Computed values

With PET-OMAD-S (machine-learned potential), we obtain for trigonal GaAl3B2P6 in P3m1 a volume per atom of 17.3 A^3/atom.

With PET-OMat-S (machine-learned potential), we obtain for orthorhombic Mg3HgS4 in Cmmm a volume per atom of 19.0 A^3/atom.

Calculations on orthorhombic Ga3AlPBi3 in Pmm2 with PBEsol yield a volume per atom of 28.4 A^3/atom.

With MACE-MPA-0 (machine-learned potential), we obtain for rhombohedral CaSc2SnO6 in R3 a volume per atom of 12.9 A^3/atom.

With rigid-ion Morse (force field), we obtain for tetragonal Mg2ZnO3 in I4/mmm (at a pressure of 16 GPa) a volume per atom of 8.7 A^3/atom.

With PBEsol, we obtain for tetragonal PbO2 in I41/amd a volume per atom of 16.2 A^3/atom. Experiment gives PbO2 (P42/mnm) a volume of 13.87 Å³/atom (diffraction).

With r2SCAN, we obtain for monoclinic Ge4Si3C in Pm a volume per atom of 18.7 A^3/atom.

Calculations on cubic TiPtCuIn in F-43m with LDA yield a volume per atom of 15.1 A^3/atom.

Calculations on CdBe3S3Se in Pmm2 (+3% uniaxial strain along [100]) with TM yield a volume per atom of 17.5 A^3/atom.

With HSE06+D3, we obtain for monoclinic F in C2/m (at a pressure of 4.5 GPa) a volume per atom of 11.7 A^3/atom.

With HSE06, we obtain for orthorhombic Nb3WCN2 in Imm2 a volume per atom of 11.6 A^3/atom.

Calculations on trigonal TiSnTaSe6 in P3m1 ((10-10) in-plane biaxial strain of -1%) with r2SCAN+D3(BJ) yield a volume per atom of 23.0 A^3/atom.

Calculations on Ag6InSn in Fm-3m with MS2 yield a volume per atom of 18.0 A^3/atom.

Calculations on tetragonal BaMgNF in P4/nmm with rev-vdW-DF2 yield a volume per atom of 17.6 A^3/atom.

Calculations on SnSi4C in Imm2 with PET-OMat-S (machine-learned potential) yield a volume per atom of 18.8 A^3/atom.

With r2SCAN, we obtain for rhombohedral Cs4SSe in R-3m a volume per atom of 47.8 A^3/atom.

Calculations on rhombohedral Sc4In3N7 in R-3m with r2SCAN yield a volume per atom of 11.9 A^3/atom.

With r2SCAN, we obtain for TiMg in P4/nmm a volume per atom of 19.5 A^3/atom.

With r2SCAN+SOC, we obtain for monoclinic RhTeS2 in C2/m a volume per atom of 21.2 A^3/atom.

With PET-MAD-S 1.6 (machine-learned potential), we obtain for monoclinic InGaSSe2 in Cc a volume per atom of 26.4 A^3/atom.

With rSCAN, we obtain for rhombohedral W3N2 in R-3c a volume per atom of 11.5 A^3/atom.

With PET-OMAD-S (machine-learned potential), we obtain for cubic Ca2PdAu in Fm-3m a volume per atom of 21.8 A^3/atom.

Calculations on tetragonal Si5C3Ge2 in I-4m2 ((001) in-plane biaxial strain of +1.6%) with HISS yield a volume per atom of 14.0 A^3/atom.

With LDA+U, we obtain for trigonal Cd2Be2STe3 in P3m1 a volume per atom of 25.0 A^3/atom.

Calculations on HP1-SiS2 (at a pressure of 2 GPa) with PET-OMAD-S+D3(BJ) (machine-learned potential) yield a volume per atom of 19.4 A^3/atom. In experiments on SiS2 (I-42d) at ambient pressure, the volume is 21.34 Å³/atom (diffraction).

With vdW-DF-cx, we obtain for TaV2MoO6 in R3 (at 7.5 GPa) (remark: doubtful: it relaxed to a cell whose proportions differ from the given one's by over 8%) a volume per atom of 10.2 A^3/atom.

With PET-OMat-S (machine-learned potential), we obtain for Ni6Ge2Si in P-62m (+1% biaxial strain in the (0001) plane) a volume per atom of 11.7 A^3/atom.

Calculations on tetragonal LaYO2H2 in P-4m2 with r2SCAN yield a volume per atom of 13.7 A^3/atom.

Calculations on triclinic TiZrSSe3 in P1 with rVV10 yield a volume per atom of 23.6 A^3/atom.

Calculations on trigonal Sc2HfIr2 in P-3m1 with PET-MAD-S 1.6 (machine-learned potential) yield a volume per atom of 19.8 A^3/atom.

With r2SCAN, we obtain for hexagonal CsC8 in P6/mmm a volume per atom of 14.3 A^3/atom.

With TM, we obtain for cubic In4PTe3 in Pm-3m a volume per atom of 26.9 A^3/atom.